Simulation summary

| Compound | Symmetry | System | Method | Calculated energy gap [eV] | measured |
|---|---|---|---|---|---|
| CNb₂Se₂ | No. 166 | under biaxial strain of +1% in the (0001) plane | rev-vdW-DF2 | 0.00 | - |
| β-InSe | P63/mmc | at 2 GPa | GW (G₀W₀@r²SCAN) | 1.45 | InSe (P63/mmc) at ambient pressure: band gap = 1.34 eV (12 K, photoluminescence) |
| murdochite-type Mg₆MnO₈ | - | under uniaxial strain of -0.5% in the [001] direction | vdW-DF-C09 | 2.13 | - |
| ordered Mg₀.₈Cd₀.₂S₀.₈Te₀.₂ | No. 87 | - | DFT-HSE06 | 1.90 | - |
| AlGaInN₃ | No. 25 | 60% unlike-species pairs, Pmm2 ordering | evGW@r²SCAN | 2.39 | - |
| MoN₂V | No. 25 | - | r²SCAN+rVV10 | 0.00 | - |
| C₁₄H₁₄N₄O₆ | No. 2 | - | r²SCAN+D3(BJ) | 2.23 | - |
| AlNiTi₆ | No. 200 | under biaxial strain of +1% in the (001) plane | r²SCAN+rVV10 | 0.00 | - |